Crystal; Space group; Case; Functional; Result; experiment
L10 ZnPd; P4/mmm; fixed FePd cell; DFT-LDA; "average DOS within approximately ±0.2 eV of the Fermi level 0.264 states/eV per atom; average electron speed at the Fermi level 10.60 10⁵ m/s"; -
tetragonal nickel monoxide (NiO); P4/nmm; -; rVV10; calculated energy band gap 0.00 eV; NiO (rocksalt (cubic), Fm-3m): band gap 4.3 eV